Calculated properties

crystal; symmetry; case; observed; method; remark; result
Cu3BS4; I-42m; -; -; MACE-MPA-0 (machine-learned potential); -; ΔEf -0.31 eV atom⁻¹
Al3PO7; R3m; -; -; DFT (LDA); -; atomic volume 9.9 Å3/atom
FeAu2Rh; I-4m2; at 4 GPa; -; DFT-HSE06; -; frequency of the lowest Γ-point optical mode (negative values denote imaginary frequencies) 115.2 1/cm
CGe3Si; Imm2; -; -; DFT-r2SCAN; without LO-TO splitting; highest-frequency Γ mode without LO–TO splitting 577 1/cm
CoCu2In2; P3m1; -; -; DFT-HSE06; -; calculated band gap 0.00 eV
RuPt4; R-3m; -; -; HISS; -; atomic volume 14.6 Å3/atom
Cu2GaAlSe4; I-4; -; -; PET-OMAD-S (machine-learned potential); -; frequency of the lowest Γ-point optical mode (negative values denote imaginary frequencies) 58.98 1/cm
La2Ni2O3N; Fmmm; -; -; r2SCAN+rVV10; -; net magnetization 0.17 Bohr magnetons per atom
K2YCoO4; Pm; -; -; r2SCAN+rVV10; doubtful: it includes the strain energy of another functional's geometry; ΔEf -2.04 eV atom⁻¹
RuPdSi; F-43m; -; -; DFT (LDA); -; "elastic stiffness constant C44 44.82 GPa; νH 0.358; isotropic aggregate VP 5.942 km s⁻¹; speed of sound (shear waves, polycrystal) 2.791 km s⁻¹; Debye temperature (elastic) 384.5 K"
NaRhGa; P4/nmm; -; -; MACE-MPA-0 (machine-learned potential); -; frequency of the lowest Γ-point optical mode (negative values denote imaginary frequencies) 88.53 1/cm
Fr2AgAsCl6; Fm-3m; +2.4% biaxial strain parallel to (001); -; DFT-PBEsol; -; "energy relative to the unstrained structure 4.207 meV per atom; avg. in-plane stress (+ = tension) 0.923 GPa"
Y4Ge2Br3Cl; Cm; -; -; HSE06+D3(BJ); doubtful: it includes the strain energy of another functional's geometry; ΔEf -1.83 eV atom⁻¹
CsNa2YCl6; R3; -; -; PET-OMAD-S (machine-learned potential); -; frequency of the lowest Γ-point optical mode (negative values denote imaginary frequencies) 59.66 1/cm
zinc-blende aluminum antimonide; -; under uniaxial strain of +2% in the [110] direction; unstrained AlSb (F-43m): smallest direct gap 2.22 eV; RS-DDH; -; calculated minimum direct energy gap 1.785 eV
CoAg7; I4/mmm; with the lattice vectors of CoPd7; -; MACE-MPA-0 (machine-learned potential); -; frequency of the lowest Γ-point optical mode (negative values denote imaginary frequencies) 103.8 1/cm